DFT results

Compound & Symmetry & Method & Remark & V/N [Å^3/atom] & observed \\
\hline
cubic ZnTe & F-43m & PBE+D3 & - & 28.2 & volume = 28.22 Å³/atom (diffraction) \\
eitelite Na2Mg(CO3)2 & - & DFT-PBE & - & 10.9 & volume = 10.54 Å³/atom (diffraction) \\
zabuyelite (Li2CO3) & C2/c & optB86b-vdW & - & 9.8 & volume = 9.74 Å³/atom (diffraction) \\
Mo & Im-3m & SCAN & - & 15.5 & volume = 15.58 Å³/atom (diffraction) \\
orthorhombic BaSm2ZnO5 & Pnma & r²SCAN+rVV10 & - & 14.4 & volume = 14.64 Å³/atom (diffraction) \\
KB3O5 & P21/c & r²SCAN+rVV10 & - & 11.8 & - \\
orthorhombic FeSi2 & - & DFT-r2SCAN & - & 12.2 & volume = 12.54 Å³/atom (diffraction) \\
α-ThC2 & - & DFT-HSE06 & - & 15.4 & volume = 14.69 Å³/atom (diffraction) \\
η-TiNi3 & - & vdW-DF2 & - & 12.6 & volume = 11.67 Å³/atom (diffraction) \\
monoclinic ICl & P2_1/c & DFT-PBE & it relaxed far from the starting structure & 49.8 & volume = 35.72 Å³/atom (diffraction) \\
sulvanite Cu3NbSe4 & P-43m & DFT-PBE & - & 23.5 & - \\
rock-salt LaS & Fm-3m & MS2 & - & 25.1 & volume = 24.24 Å³/atom (diffraction) \\